First-principles data

compound  symmetry  case  measured  theory  result
Zr2PSe2  R-3m  -  -  r2SCAN+D4  net magnetic moment μ 0.00 μB/atom
LaNi3Ge2  Imma  (211) surface, no spin  -  DFT (r2SCAN)  work function 3.83 eV
HfMoGe  Pnma  (210) face  -  DFT (PBEsol)  surface energy 2.10 J m-2
alpha-Cd3P2  P42/nmc  -  band gap 0.53 eV (300 K)  hybrid DFT (HSE06)  calculated minimum direct energy gap 0.71 eV